According to HSE06+D3(BJ), trigonal ordered SnS1.6Se0.4 (P-3m1) has a calculated widest gap in the density of states around E_F of 1.586 eV and a calculated energy gap between occupied and unoccupied states of 1.586 eV. Measurements on SnS1.6Se0.4 (alloy, P-3m1) find an optical gap of 1.9 eV (300 K, piezoreflectance). According to HISS, a substitutional selenium impurity at the oxygen site (site 1 of 2) in orthorhombic silica (Ibam) (dopant: Se, 2.08%) (remark: doubtful: the cell isn't fully relaxed) has a calculated widest gap in the density of states around E_F of 6.209 eV and a calculated energy gap between occupied and unoccupied states of 6.209 eV. In experiments on undoped SiO2 (amorphous, fused silica), the band gap is 9.0 eV (298 K). At the DD-RSH-CAM level, Ta substituting for Ga in wurtzite GaP (P63mc) (1 in 18) shows a calculated widest gap in the density of states around E_F of 1.128 eV, a calculated energy gap between occupied and unoccupied states of 1.128 eV, a total magnetic moment per cell of 2 Bohr magnetons and a max. atomic spin moment m_s of 1.111 Bohr magnetons. In experiments on GaP (P63mc), the band gap is 2.19 eV (nanostructure, film, 10 K, photoluminescence excitation). According to AM05, the neutral cadmium vacancy (5-fold site) in monoclinic CdZnGeO4 (Cm) (simulation box of 28 atoms) has a calculated widest gap in the density of states around E_F of 1.232 eV and a calculated energy gap between occupied and unoccupied states of 0.000 eV. According to r2SCAN+D3(BJ)-ATM, monoclinic ordered In0.4Al0.6P0.6As0.4 (Cm) has a calculated widest gap in the density of states around E_F of 1.672 eV and a calculated energy gap between occupied and unoccupied states of 1.672 eV. According to HSE06, monoclinic Ba10Sr5O14Br (C2) has a calculated widest gap in the density of states around E_F of 3.521 eV and a calculated energy gap between occupied and unoccupied states of 0.000 eV. According to HSE06, a neutral Sr vacancy in SrNiH6 (R-3m) (32-atom cell) has a calculated widest gap in the density of states around E_F of 1.584 eV and a calculated energy gap between occupied and unoccupied states of 0.000 eV. According to DD-RSH-CAM, a substitutional lithium impurity at the magnesium site (site 2 of 2) in monoclinic ordered Mg0.75Zn0.25O (C2/c) (substituted fraction x = 1/12) (remark: doubtful: the k-mesh, or the interpolation on it, may be too coarse) has a calculated widest gap in the density of states around E_F of 5.210 eV, a calculated energy gap between occupied and unoccupied states of 0.000 eV, a total magnetic moment per cell of 0.500 Bohr magnetons and a max. atomic spin moment m_s of 0.145 Bohr magnetons. According to vdW-DF3-opt2, α-TeO2 (P41212) has a calculated widest gap in the density of states around E_F of 2.970 eV and a calculated energy gap between occupied and unoccupied states of 2.970 eV. When it is measured, the band gap is 3.58 eV (powder, 295 K, diffuse reflectance). According to SCAN+rVV10, Ba substituting for Sr in Sr2RuAlO6 (Fm-3m) (1 in 8) (remark: not the ground state) has a calculated widest gap in the density of states around E_F of 0.547 eV and a calculated energy gap between occupied and unoccupied states of 0.547 eV. At the HSE06 level, Fe substituting for Ag in AgGaTe2 (I-42d) (1 in 8) shows a calculated widest gap in the density of states around E_F of 0.823 eV, a calculated energy gap between occupied and unoccupied states of 0.823 eV, a total magnetic moment per cell of 3 Bohr magnetons and a max. atomic spin moment m_s of 2.886 Bohr magnetons. Experimentally, undoped AgGaTe2 (I-42d) has a band gap of 1.36 eV. At the M06 level, orthorhombic Al6PAs5 (C222) shows a calculated widest gap in the density of states around E_F of 2.869 eV and a calculated energy gap between occupied and unoccupied states of 2.869 eV.